Computed values

At the DFT-r2SCAN level, Ti6ZnGe in Fm-3m shows a largest atomic magnetic moment of 0.43 μB, a μ$_{0M}$ of 0.00 T, an absolute DOS spin polarization at E$_{F}$ of 0.0 % and an energy of the lowest non-ferromagnetic order relative to the ferromagnetic state of -5 meV per magnetic atom.
At the DFT-r2SCAN level, BaBiNiRuO₆ in R3, No. 146 shows a largest atomic magnetic moment of 1.62 μB, a μ$_{0M}$ of 0.00 T and an energy of the lowest non-ferromagnetic order relative to the ferromagnetic state of -24 meV per magnetic atom.
According to DFT-HSE06, monoclinic Cr$_{5}$F$_{13}$ in C2/m has a largest atomic magnetic moment of 2.91 μB, a μ$_{0M}$ of 0.00 T and an energy of the lowest non-ferromagnetic order relative to the ferromagnetic state of -100 meV per magnetic atom.
At the DFT-r2SCAN level, orthorhombic CrO$_{2}$ in Pbcn shows a largest atomic magnetic moment of 1.87 μB, a μ$_{0M}$ of 0.84 T, an absolute DOS spin polarization at E$_{F}$ of 100 % and an energy of the lowest non-ferromagnetic order relative to the ferromagnetic state of 62 meV per magnetic atom. Measurements on CrO2 (rutile, P42/mnm) find a saturation magnetisation of 0.647 T (293 K).
According to r2SCAN+rVV10, CrSCl in P2/c has a largest atomic magnetic moment of 2.63 μB, a μ$_{0M}$ of 0.00 T and an energy of the lowest non-ferromagnetic order relative to the ferromagnetic state of -70 meV per magnetic atom.
At the r2SCANh level, Sr2BiFeO6 in Fm-3m shows a largest atomic magnetic moment of 3.92 μB, a μ$_{0M}$ of 0.00 T and an energy of the lowest non-ferromagnetic order relative to the ferromagnetic state of -119 meV per magnetic atom.
According to DFT-PBE, hexagonal MnNiP in P-62m has a largest atomic magnetic moment of 2.52 μB, a μ$_{0M}$ of 0.00 T, an absolute DOS spin polarization at E$_{F}$ of 0.0 % and an energy of the lowest non-ferromagnetic order relative to the ferromagnetic state of -19 meV per magnetic atom.
At the DFT-HSE06 level, Ba2CoWO6 in Fm-3m shows a largest atomic magnetic moment of 2.66 μB and a μ$_{0M}$ of 0.00 T. When Ba2CoWO6 (Fm-3m) is measured, the ordered moment is 2 μB (cubic double perovskite, rock-salt ordered, powder, for Co, 2 K, neutron diffraction) and the saturation moment per atom is 0.21 μB (in a saturating field, 1.6 K, pulsed-field magnetization).
According to DFT-r2SCAN, hexagonal Mn$_{4}$PbSb$_{3}$ in P-6m2 has a largest atomic magnetic moment of 3.92 μB, a μ$_{0M}$ of 0.97 T, an absolute DOS spin polarization at E$_{F}$ of 12 % and an energy of the lowest non-ferromagnetic order relative to the ferromagnetic state of 10 meV per magnetic atom.
At the DFT-PBE level, CrSeCl in P3m1 shows a largest atomic magnetic moment of 2.86 μB, a μ$_{0M}$ of 0.46 T and an energy of the lowest non-ferromagnetic order relative to the ferromagnetic state of 0.1 meV per magnetic atom.
At the r2SCAN+U level, triclinic Tl$_{4}$Ti$_{3}$F$_{13}$ in P1 shows a largest atomic magnetic moment of 0.71 μB, a μ$_{0M}$ of 0.10 T and an energy of the lowest non-ferromagnetic order relative to the ferromagnetic state of 1 meV per magnetic atom.
At the DFT-r2SCAN level, orthorhombic CrReB in Cmc2$_{1}$ shows a largest atomic magnetic moment of 0.86 μB, a μ$_{0M}$ of 0.11 T, an absolute DOS spin polarization at E$_{F}$ of 3 % and an energy of the lowest non-ferromagnetic order relative to the ferromagnetic state of -0.1 meV per magnetic atom.
According to DFT-r2SCAN, cubic CrPtSb in F-43m has a largest atomic magnetic moment of 3.52 μB, a μ$_{0M}$ of 0.00 T, an absolute DOS spin polarization at E$_{F}$ of 0.0 % and an energy of the lowest non-ferromagnetic order relative to the ferromagnetic state of -9 meV per magnetic atom.
According to r2SCAN+U, rhombohedral Sr$_{2}$La$_{2}$CoW$_{2}$O$_{12}$ in R-3m (remark: the magnetic order is undecided) has a largest atomic magnetic moment of 2.59 μB, a μ$_{0M}$ of 0.14 T and an energy of the lowest non-ferromagnetic order relative to the ferromagnetic state of 0.0 meV per magnetic atom.
According to r2SCAN+U, tetragonal Sr$_{2}$MnHfO$_{6}$ in I4/m has a largest atomic magnetic moment of 2.57 μB, a μ$_{0M}$ of 0.00 T and an energy of the lowest non-ferromagnetic order relative to the ferromagnetic state of -13 meV per magnetic atom.
At the r2SCAN+U level, triclinic FeCrVO$_{7}$ in P-1 (remark: the magnetic order is undecided) shows a largest atomic magnetic moment of 3.98 μB, a μ$_{0M}$ of 0.00 T and an energy of the lowest non-ferromagnetic order relative to the ferromagnetic state of -5 meV per magnetic atom.